Crystal & Symmetry & System & Method & Remark & Result & measured \\
\hline
MoO$_{3}$ & Pm-3m, cubic & - & DFT-PBEsol & - & lattice constant a 3.788 Å; density 4.396 g/cm³; mean distance to the nearest neighbour 1.894 Å & MoO3 (orthorhombic, Pnma): density 4.692 g/cm³ \\
Sn4ZnSe5 & I4/mmm & - & DFT-r2SCAN & - & lattice constant a 4.240 Å; lattice constant c 29.87 Å; density 5.783 g/cm³; mean distance to the nearest neighbour 2.659 Å; shortest distance from Se to its first shell of neighbours 2.463 Å; longest distance from Se to its first shell of neighbours 3.415 Å & - \\
Ta2NbMoCo8 & P3m1 & +1.6% biaxial strain in the (0001) plane & DFT-PBE & - & lattice constant a 4.825 Å; lattice constant c 7.609 Å; density 11.07 g/cm³; mean distance to the nearest neighbour 2.486 Å; shortest distance from Nb to its first shell of neighbours 2.758 Å; longest distance from Nb to its first shell of neighbours 2.984 Å & - \\
HfZr$_{2}$CN$_{2}$ & P3m1, trigonal & - & DFT-PBEsol & - & lattice constant a 3.238 Å; lattice constant c 7.911 Å; density 9.271 g/cm³; mean distance to the nearest neighbour 2.274 Å; shortest distance from C to its first shell of neighbours 2.262 Å; longest distance from C to its first shell of neighbours 2.303 Å & - \\
SrFe$_{2}$Ta$_{2}$O$_{9}$ & Cmc2$_{1}$, orthorhombic & - & PBE+U & - & lattice constant a 26.40 Å; lattice constant b 5.672 Å; lattice constant c 5.555 Å & - \\
Tb5Fe2Si & I4/mcm & - & DFT-PBE & - & lattice constant a 7.477 Å; lattice constant c 13.40 Å & - \\
GdHfF$_{7}$ & P2$_{1}$, monoclinic & - & PBE+U & - & lattice constant a 6.141 Å; lattice constant b 5.879 Å; lattice constant c 8.379 Å; β of the conventional cell 103.1 ° & - \\
cubic K$_{2}$ReBr$_{6}$ & Fm-3m, cubic & (111) in-plane biaxial strain of -2% & DFT-PBE & not the ground state & lattice constant a 10.56 Å; density 4.202 g/cm³; mean distance to the nearest neighbour 2.786 Å; shortest distance from K to its first shell of neighbours 3.691 Å; longest distance from K to its first shell of neighbours 3.808 Å; strain normal to the (111) plane 1.412 % & unstrained K2ReBr6 (Fm-3m): a = 10.445 Å (diffraction); unstrained K2ReBr6 (J1_1 type, Fm-3m): density 4.4 g/cm³ (X-ray density) \\
TiWO$_{5}$ & Pmn2$_{1}$, orthorhombic & (100) in-plane biaxial strain of +1.5% & DFT-PBE & - & lattice constant a 3.782 Å; lattice constant b 3.977 Å; lattice constant c 12.88 Å; density 5.342 g/cm³; mean distance to the nearest neighbour 1.813 Å; shortest distance from W to its first shell of neighbours 1.769 Å & - \\
Na$_{4}$Au$_{2}$CSe & Amm2, orthorhombic & - & DFT-PBEsol & - & lattice constant a 5.710 Å; lattice constant b 8.582 Å; lattice constant c 6.590 Å; density 5.933 g/cm³; mean distance to the nearest neighbour 2.487 Å & - \\
PbSn2O3 & P4/nmm & - & rev-vdW-DF2 & - & lattice constant a 3.899 Å; lattice constant c 14.88 Å; density 7.233 g/cm³; mean distance to the nearest neighbour 2.267 Å & - \\
ordered In$_{0.5}$Al$_{0.5}$P & P3m1, trigonal & (0001) in-plane biaxial strain of -0.5% & DFT-PBE & - & lattice constant a 4.021 Å; lattice constant c 13.35 Å; density 3.621 g/cm³; mean distance to the nearest neighbour 2.443 Å; shortest distance from P to its first shell of neighbours 2.380 Å; longest distance from P to its first shell of neighbours 2.582 Å & - \\
RuCo3NiSi10 & Imm2 & +1% biaxial strain in the (001) plane & DFT-r2SCAN & - & lattice constant a 3.814 Å; lattice constant b 5.499 Å; lattice constant c 18.83 Å; density 5.192 g/cm³; mean distance to the nearest neighbour 2.311 Å; shortest distance from Co to its first shell of neighbours 2.295 Å & - \\
filled skutterudite LaFe$_{4}$Sb$_{12}$ & - & - & DFT-PBEsol & - & lattice constant a 9.060 Å; density 8.143 g/cm³; mean distance to the nearest neighbour 2.569 Å; shortest distance from Fe to its first shell of neighbours 2.518 Å; longest distance from Fe to its first shell of neighbours 2.518 Å & a = 9.139 Å (filled skutterudite) \\
Co$_{2}$Al$_{5}$ & P6$_{3}$/mmc, hexagonal & (0001) in-plane biaxial strain of -3% & DFT-r2SCAN & - & lattice constant a 7.377 Å; lattice constant c 7.636 Å; density 4.666 g/cm³; mean distance to the nearest neighbour 2.320 Å; shortest distance from Co to its first shell of neighbours 2.285 Å; longest distance from Co to its first shell of neighbours 2.772 Å & unstrained Co2Al5 (P63/mmc): a = 7.672, c = 7.605 Å; unstrained Co2Al5 (P63/mmc): density 4.329 g/cm³ (X-ray) \\
NiCu3 & Cmmm & at 1.5 GPa & DFT-r2SCAN & - & lattice constant a 2.659 Å; lattice constant b 4.087 Å; lattice constant c 8.190 Å; density 9.306 g/cm³; mean distance to the nearest neighbour 2.423 Å; shortest distance from Ni to its first shell of neighbours 2.419 Å & - \\
FeRhPtAl & Pmmm, orthorhombic & - & DFT-PBEsol & - & lattice constant a 3.384 Å; lattice constant b 3.995 Å; lattice constant c 3.996 Å; density 11.70 g/cm³; mean distance to the nearest neighbour 2.618 Å; shortest distance from Pt to its first shell of neighbours 2.618 Å & - \\
low-temperature Mn$_{4}$Al$_{11}$ & - & (100) in-plane biaxial strain of +1.2% & DFT-PBE & - & lattice constant a 4.998 Å; lattice constant b 5.105 Å; lattice constant c 8.874 Å; density 4.003 g/cm³; mean distance to the nearest neighbour 2.464 Å; shortest distance from Al to its first shell of neighbours 2.380 Å & Mn4Al11 (P-1): a = 5.088, b = 8.844, c = 5.056 Å (single crystal, 295 K, single-crystal XRD, on the paper's own axes) \\
LaBiAl$_{2}$O$_{6}$ & I-42m, tetragonal & - & DFT-r2SCAN & - & lattice constant a 5.325 Å; lattice constant c 7.615 Å; density 7.656 g/cm³; mean distance to the nearest neighbour 2.021 Å & - \\
paraelectric LiNbO$_{3}$ & - & - & DFT-r2SCAN & - & lattice constant a 5.185 Å; lattice constant c 13.68 Å; density 4.624 g/cm³; mean distance to the nearest neighbour 1.967 Å & a = 5.138, c = 13.499 Å (diffraction); LiNbO3 (trigonal, R3c): density 4.64 g/cm³ (X-ray density) \\
TiSTe & - & two-dimensional crystal & DFT-PBE & - & lattice constant a 3.595 Å; mean distance to the nearest neighbour 2.540 Å; height between the outermost atoms 3.113 Å; shortest distance from Ti to its first shell of neighbours 2.404 Å; longest distance from Ti to its first shell of neighbours 2.404 Å & - \\
W$_{2}$MoSi$_{6}$ & C222, orthorhombic & (001) in-plane biaxial strain of +0.75% & DFT-PBEsol & - & lattice constant a 4.610 Å; lattice constant b 7.993 Å; lattice constant c 6.562 Å; density 8.682 g/cm³; mean distance to the nearest neighbour 2.552 Å; shortest distance from Si to its first shell of neighbours 2.546 Å & - \\
layered perovskite Sr2MoO4 & I4/mmm & -3% biaxial strain in the (001) plane & DFT-PBEsol & - & lattice constant a 3.762 Å; lattice constant c 13.11 Å; density 5.999 g/cm³; mean distance to the nearest neighbour 2.114 Å; shortest distance from Mo to its first shell of neighbours 1.881 Å; longest distance from Mo to its first shell of neighbours 2.137 Å & unstrained Sr2MoO4 (K2NiF4 type, tetragonal, I4/mmm): a = 3.917, c = 12.859 Å (powder X-ray diffraction) \\
Sr$_{5}$NiSn$_{3}$O$_{12}$ & P31m, trigonal & - & PBE+U & - & lattice constant a 10.20 Å; lattice constant c 3.442 Å & - \\